DFT results

## As4 B1 Ga3 (space group No. 156)
MACE-MPA-0 (machine-learned potential) results
formation energy: -0.1 eV/atom

## rutile-type IrO₂, sheared by +6.75% between the [110] and [001] axes
r²SCAN results
mean distance to the nearest neighbour: 1.960 Å
shortest distance from O to its first shell of neighbours: 1.956 Å
longest distance from O to its first shell of neighbours: 2.016 Å

## MnAl6Pb2 (space group P-62m)
HISS results
remark: doubtful; without LO-TO splitting
highest zone-center phonon: 317 cm-1

## O1-NiO2 (space group P-3m1), +1.6% uniaxial strain along [1-100], other dimensions held
HSE06+D3 results
remark: doubtful: the k-points may have missed a band edge, or a crossing of bands
calculated band gap: 2.5 eV

## Ca1 Cu4 Mg1 Sb4 Sr2 (space group No. 12), (001) biaxial strain, ε = +0.5%
PET-OMAD-S (machine-learned potential) results
volume: 23 Å³/atom

## C3 Si5 (space group No. 115)
GGA-PBEsol results
volume: 13 Å³/atom

## C14H8S6 (space group P21/c)
r²SCAN+D3(BJ) results
lattice constant a: 7.713 Å
lattice constant b: 6.070 Å
lattice constant c: 31.12 Å
density: 1.706 g/cm³
mean distance to the nearest neighbour: 1.280 Å
β of the conventional cell: 99.99 °
measured: a = 7.829 Å (single crystal, 298.1 K, single-crystal X-ray diffraction, on the paper's own axes)

## NbRuCoIr (space group F-43m)
PET-OMat-S (machine-learned potential) results
formation energy: 0.1 eV/atom

## Au3 Cu1 In3 Pd2 (space group No. 189), pressurized to 5 GPa
r²SCAN results
lattice constant a: 7.688 Å
lattice constant c: 2.959 Å
density: 13.29 g/cm³
mean distance to the nearest neighbour: 2.726 Å
mean distance from the Cu site to its 11 nearest neighbours: 2.748 Å

## B1 Co6 Hf2 (space group No. 225)
GGA-PBEsol results
bulk modulus: 219 GPa

## O6 Se1 Y2 (space group No. 121), -3% (110) biaxial strain, out-of-plane dimension fixed
r²SCAN results
energy relative to the unstrained cell: 27.92 meV/atom
mean in-plane stress, positive in tension: -11.31 GPa

## C1 Hg1 Ti2 (space group No. 166)
GGA-PBEsol results
calculated band gap: 0.0 eV

## Ag3 Ba3 Cd2 Ga1 Ge6 (space group No. 22)
PET-OMat-S (machine-learned potential) results
bulk modulus: 50 GPa

## KUF6 (space group R-3)
GGA-PBEsol results
magnetic moment: 0.1 μB/atom

## Ga1 Mn4 V3 (space group No. 47)
rVV10 results
remark: doubtful
magnetic moment: 0.2 μB/atom

## As4 Be1 Ge2 Hg1 (space group No. 42)
LDA results
density of states within about 0.4 eV of the Fermi level: 0.132 states/eV per atom